First-principles data

compound & symmetry & system & method & remark & result & lab value \\
\hline
Al$_4$CuSi & R$\bar{3}$m & keeping the PtAl$_4$Si lattice & HSE06 & - & electronic DOS in a window of about ±0.2 eV centered on the Fermi energy 0.272 states/eV per atom & - \\
Zr$_4$C$_3$N & Pm$\bar{3}$m & - & rev-vdW-DF2 & - & electronic DOS in a window of about ±0.2 eV centered on the Fermi energy 0.207 states/eV per atom & - \\
ZnRhMg & Amm2 & +3% biaxial (100) strain at constant perpendicular cell length & v2-sregTM & - & electronic DOS in a window of about ±0.2 eV centered on the Fermi energy 0.269 states/eV per atom & - \\
CaCo2SiSn & I4mm & - & HSE06 & - & electronic DOS in a window of about ±0.2 eV centered on the Fermi energy 0.231 states/eV per atom & - \\
Fe$_5$Hf & F$\bar{4}$3m & at a pressure of 5 GPa & r2SCAN+rVV10 & - & electronic DOS in a window of about ±0.2 eV centered on the Fermi energy 0.371 states/eV per atom; spin polarization near the Fermi level -31.43 %; max. atomic spin moment m$_s$ 3.018 μB & - \\
Cu2Sb-type MnAlGe & P4/nmm & at 10 GPa & LDA & - & electronic DOS in a window of about ±0.2 eV centered on the Fermi energy 0.597 states/eV per atom; spin polarization near the Fermi level -34.91 %; max. atomic spin moment m$_s$ 1.840 μB & MnAlGe (P4/nmm) at ambient pressure: ordered moment 1.4 μB (powder, for Mn, neutron diffraction) \\
Pt$_2$ZrS$_2$Se$_4$ & P3m1 & shear strain of +4.5% between the [11$\bar{2}$0] and [1$\bar{1}$00] directions & r2SCAN+D3(BJ) & - & electronic DOS in a window of about ±0.2 eV centered on the Fermi energy 0.102 states/eV per atom; energy difference ΔE with respect to the unstrained lattice 7.840 meV per atom; tangential stress 2.592 GPa & - \\
Sr2IrAuC & P4/mmm & - & r2SCAN+SOC & - & electronic DOS in a window of about ±0.2 eV centered on the Fermi energy 0.320 states/eV per atom & - \\
Al$_3$CuIrAg & P2/m & - & v2-sregTM & - & electronic DOS in a window of about ±0.2 eV centered on the Fermi energy 0.364 states/eV per atom & - \\
ZnAuY$_2$ & P4/mmm & - & r²SCAN & - & electronic DOS in a window of about ±0.2 eV centered on the Fermi energy 0.598 states/eV per atom; average Fermi velocity 4.391 10⁵ m/s & - \\
RuHfK$_2$O$_6$ & Fm$\bar{3}$m & keeping the K$_2$NbRuO$_6$ lattice & r²SCAN & doubtful: a missing or small moment may come from starting with too little spin, or none & electronic DOS in a window of about ±0.2 eV centered on the Fermi energy 0.488 states/eV per atom & - \\
CrV$_2$Nb$_3$ & Cmmm & +2.4% biaxial strain parallel to (001) & optB88-vdW & - & electronic DOS in a window of about ±0.2 eV centered on the Fermi energy 1.419 states/eV per atom & - \\